Crystal	Symmetry	System	Method	Remark	Result	experimental value
BiF3	Cmcm	-	evGW0@PBEsol	-	strong-absorption onset (α = 10 μm⁻¹) 7.724 eV; extinction coefficient at 589 nm 0.000	-
sodium metatantalate	Cmcm, orthorhombic	-	WC	-	calculated band gap 2.39 eV	NaTaO3 (phase not stated): band gap 4.0 eV (powder, NiO-loaded photocatalyst)
Co6HfNbSi6Ti	Fmm2, orthorhombic	-	PET-OMat-S (machine-learned potential)	-	V/N 13.0 Å3/atom	-
cobalt ruthenium phosphide (CoRuP2)	P2_1/m, monoclinic	-	vdW-DF2	-	calculated band gap 0.00 eV	-
Ba2La2O5	P21/c	-	r²SCAN	-	shortest La nearest-neighbour distance 2.260 Å; distance from La to its farthest first-shell neighbor 2.621 Å	-
TlNiGaF6	P312	-	r²SCAN	-	average electron effective mass 3.98 m_0	-
lutetium orthoarsenate	P2_1/c, monoclinic	-	HSE	-	V/N 10.7 Å3/atom	LuAsO4 (I41/amd): volume 12.53 Å³/atom (diffraction)
C14H10N4O4	P-1, triclinic	external pressure of 1.5 GPa	HSE06+BSE	-	lowest direct exciton binding energy 2.734 eV	-
Ba3Fe2PbO9	P-3m1	-	BLYP	not the ground state; doubtful: it includes the strain energy of another functional's geometry	E_form -1.92 eV atom⁻¹	-
zirconium titanium tantalum nitride (ZrTiTa2N4)	Pmm2, orthorhombic	-	PET-OMAD-S (machine-learned potential)	-	frequency of the lowest Γ-point optical mode (negative values denote imaginary frequencies) 126.9 cm^-1	-
ordered Ba0.5Ca0.5Pb2	Pnma, orthorhombic	ε_biax = +4.5% in the (010) plane	vdW-DF-cx	-	density of states within about 0.4 eV of the Fermi energy 0.547 states/eV per atom	-
uranium ruthenium carbide (U2RuC2)	I4/mmm, tetragonal	-	MACE-MPA-0 (machine-learned potential)	-	E_form -0.30 eV atom⁻¹	-